{"compound": "cubic perovskite potassium germanium iodide", "method": "PBEsol", "volume [Å³ per atom]": 39.0}
{"compound": "PbSi5N8", "space_group": "F-43m", "method": "PBEsol", "volume [Å³ per atom]": 9.3}
{"compound": "hafnium oxysulfide (HfOS)", "space_group": "P213", "system": "-0.75% biaxial strain in the (001) plane", "method": "PET-MAD-S 1.6+D3(BJ) (machine-learned potential)", "volume [Å³ per atom]": 15.0}
{"compound": "Hf2SrBaO6", "space_group": "P4/mmm", "system": "-2% biaxial strain in the (001) plane", "method": "PBE", "volume [Å³ per atom]": 14.2}
{"compound": "FeB-type NiY", "lab value": "volume 20.34 Å³/atom (diffraction)", "method": "PBEsol", "volume [Å³ per atom]": 19.3}
{"compound": "cesium sodium bismuth chloride (Cs2NaBiCl6)", "space_group": "P4/mmm", "system": "at 8 GPa", "lab value": "Cs2NaBiCl6 (Fm-3m) at ambient pressure: volume 31.87 Å³/atom (298 K, diffraction)", "method": "PBEsol", "volume [Å³ per atom]": 25.5}
{"compound": "Pb6S5Se", "space_group": "P-3m1", "method": "PBEsol", "volume [Å³ per atom]": 26.1}
{"compound": "NaInCl4", "space_group": "R-3m", "system": "at 4.5 GPa", "method": "PBE+D3(BJ)", "volume [Å³ per atom]": 21.6}
{"compound": "zinc oxide (ZnO)", "space_group": "F-43m", "lab value": "ZnO (P63mc): volume 11.80 Å³/atom (diffraction)", "method": "PBEsol+D3(BJ)", "volume [Å³ per atom]": 11.6}
{"compound": "AlZn", "space_group": "Cm", "system": "-0.5% biaxial strain in the (001) plane", "method": "MACE-MPA-0 (machine-learned potential)", "volume [Å³ per atom]": 16.0}
{"compound": "Nb2Hf2CN3", "space_group": "I4/mmm", "system": "at 10 GPa", "method": "r2SCAN", "volume [Å³ per atom]": 11.0}
{"compound": "NbTiGe4", "space_group": "F222", "method": "PET-MAD-S 1.6 (machine-learned potential)", "volume [Å³ per atom]": 15.9}
{"compound": "SnNbSr2O6", "space_group": "P4/mmm", "method": "MACE-MPA-0 (machine-learned potential)", "volume [Å³ per atom]": 13.9}
{"compound": "1T-MoS2", "space_group": "P-3m1", "lab value": "MoS2 (R3m): volume 17.73 Å³/atom (diffraction)", "method": "LDA", "volume [Å³ per atom]": 16.5}
{"compound": "NiCoSb6", "space_group": "C2/m", "method": "PBE", "volume [Å³ per atom]": 24.1}
{"compound": "zirconium disulfide (ZrS2)", "space_group": "P-3m1", "method": "PBE+D3(BJ)", "volume [Å³ per atom]": 21.8}
{"compound": "ScLaPbO4", "space_group": "I4mm", "system": "-1.5% uniaxial strain along [001]", "method": "PBEsol", "volume [Å³ per atom]": 14.5}
{"compound": "InB4Sb5", "space_group": "R3m", "method": "PBEsol", "volume [Å³ per atom]": 20.9}
{"compound": "Hf2Y2O5Se2", "space_group": "I4/mmm", "system": "at 4 GPa", "method": "r2SCAN", "volume [Å³ per atom]": 16.6}
{"compound": "Li2YBaO5", "space_group": "P4/mmm", "method": "MACE-MPA-0 (machine-learned potential)", "remark": "doubtful: it relaxed to a cell whose proportions differ from the given one's by over 8%", "volume [Å³ per atom]": 12.5}
{"compound": "Heusler SnCo2Ti", "space_group": "Fm-3m", "lab value": "volume 13.96 Å³/atom (diffraction)", "method": "r2SCAN", "volume [Å³ per atom]": 13.9}
{"compound": "ordered Cd0.5Zn0.5Te", "space_group": "P3m1", "system": "-1.5% uniaxial strain along [11-20]", "method": "bond-order (force field)", "volume [Å³ per atom]": 30.5}
{"compound": "Al5Ni2", "space_group": "I4/mmm", "method": "PBE", "volume [Å³ per atom]": 14.0}
{"compound": "Ag2Mg3P2S", "space_group": "P4/mmm", "method": "r2SCAN", "volume [Å³ per atom]": 17.9}